Compound, Space group, Case, Functional, Volume per atom [Å3/atom], experimental value
TiSi, Cmmm, +1% uniaxial strain along [001], PET-OMat-S (machine-learned potential), 14.6, -
Al2 As3 In1, I-4m2, -, DFT (LDA), 24.0, -
Ag2 O10 Sr2 V3, Fmm2, -, PBE+U, 13.1, -
ordered Ga0.5Al0.5Se0.5S0.5, P3m1, under biaxial strain of +1.2% in the (0001) plane, PBE+D3(BJ), 23.3, -
Al2 Hf3 Pt1 Ti3, Amm2, -, RPBE, 19.2, -
rutile GeO2, P42/mnm, [001] axis strained uniaxially by -1.2%, rSCAN, 9.3, unstrained GeO2 (P42/mnm): volume 9.21 Å³/atom (diffraction)
C1 N4 Nb4 Ti1, C2/m, [100] axis strained uniaxially by +1%, DFT-PBEsol, 10.4, -
Ag6 Mg1, I4/mmm, -, vdW-DF-cx, 17.2, -
Mg2Zn3Se5, R3m, -, DFT-PBEsol, 23.8, -
Mo1 Nb1 Se8 W2, Pmm2, -, PBE+D3(BJ), 20.0, -
N1 Zr2, P42/mnm, [001] axis strained uniaxially by +1.2%, DFT (r2SCAN), 16.3, -
B8 Fe1 Mo1, C2/m, [010] axis strained uniaxially by -2.25%, MACE-MPA-0 (machine-learned potential), 7.8, -
B1 In1 N3 Sc1, Cm, -, PET-OMAD-S+D3(BJ) (machine-learned potential), 11.1, -
K2 Nb1 O6 V1, Fm-3m, -, SevenNet-0 (machine-learned potential), 12.4, -
C1 Si1, Imm2, -, DFT-PBE, 10.8, "C1 Si1 (51-layer polytype, R3m): volume 10.34 Å³/atom (diffraction)"
AgHgAsS3, Cc, -, DFT-PBEsol, 21.5, volume 21.86 Å³/atom (diffraction)
cubic perovskite NaMgF3, -, -, SevenNet-l3i5 (machine-learned potential), 12.4, "NaMgF3 (Pnma): volume 11.20 Å³/atom (175 K, diffraction)"
rhombohedral Sb, R-3m, -, DFT (LDA), 29.8, "volume 30.21 Å³/atom (299 K, diffraction)"
Al2 As3 Ga2 N1, Cm, -, PBE+D3(BJ), 19.8, -
Al1 In2 N3, Cc, -, DFT-PBEsol, 13.6, -
orthorhombic PdSe2, -, -, rVV10, 21.2, volume 21.20 Å³/atom (diffraction)
Ce1 Lu2 O6 Y1, R32, -, DFT-PBEsol, 13.8, -
open-framework Si (Si24), Cmcm, under an applied pressure of 8 GPa, GFN1-xTB (tight binding), 21.8, "Si (Fd-3m) at ambient pressure: volume 20.02 Å³/atom (298 K, diffraction)"
ordered WS1.5Se0.5, P-3m1, "P-3m1 ordering, 5% unlike pairs", GFN1-xTB (tight binding), 17.5, -
Sc6YN7, R-3m, -, PET-OMAD-S (machine-learned potential), 11.6, -
C1 Nb1 Si1 V1, R3m, -, PET-MAD-S 1.6 (machine-learned potential), 12.8, -
Ga2AlAsSb2, Imm2, -, optB88-vdW, 28.2, -
C2 N3 Ta5, R-3m, under an applied pressure of 8 GPa, PET-OMat-S (machine-learned potential), 10.8, -
Mn, Fmmm, -, CHGNet 0.3.0 (machine-learned potential), 10.9, Mn (I-43m): volume 12.20 Å³/atom (diffraction)
HfNbCN, P-6m2, -, PET-MAD-S 1.6 (machine-learned potential), 13.5, -
Co1 Na2 O4 Sn1, C2/m, -, DFT-PBE, 11.8, -
ordered In0.5Ga0.5Se0.25Te0.75, Pmm2, -, DFT (r2SCAN), 26.7, -